Simulation summary

PBE gives La4Fe5As8 (Amm2, #38) a net magnetic moment of 0.1 μB per atom.
PBE predicts that EuMg2Sb2 (P-3m1, #164) has a net magnetic moment of 1.4 μB per atom. Experimentally, it has a saturation moment per atom of 1.4 μB (trigonal CaAl2Si2-type, single crystal, in a saturating field, 1.8 K, isothermal magnetization up to 5.5 T).
PBEsol predicts that Co2ZrSnH6 (Amm2, #38) (-1.6% biaxial strain parallel to (001)) has a net magnetic moment of 0.1 μB per atom.
rev-vdW-DF2 gives V2WMoS8 (P-6m2, #187) a net magnetic moment of 0.1 μB per atom.
vdW-DF-cx predicts that La2MnFeO6 (P4/mmm, #123) has a net magnetic moment of 0.6 μB per atom.
r²SCAN predicts that PbV2P4O14 (P-1, #2) has a net magnetic moment of 0.2 μB per atom.
PBE predicts that B2 NiMn (Pm-3m, #221) has a net magnetic moment of 2.2 μB per atom.
LAK gives NaMnVF6 (P4_2nm, #102) (ε_biax = +1% in the (001) plane, all other strains zero) a net magnetic moment of 0.8 μB per atom.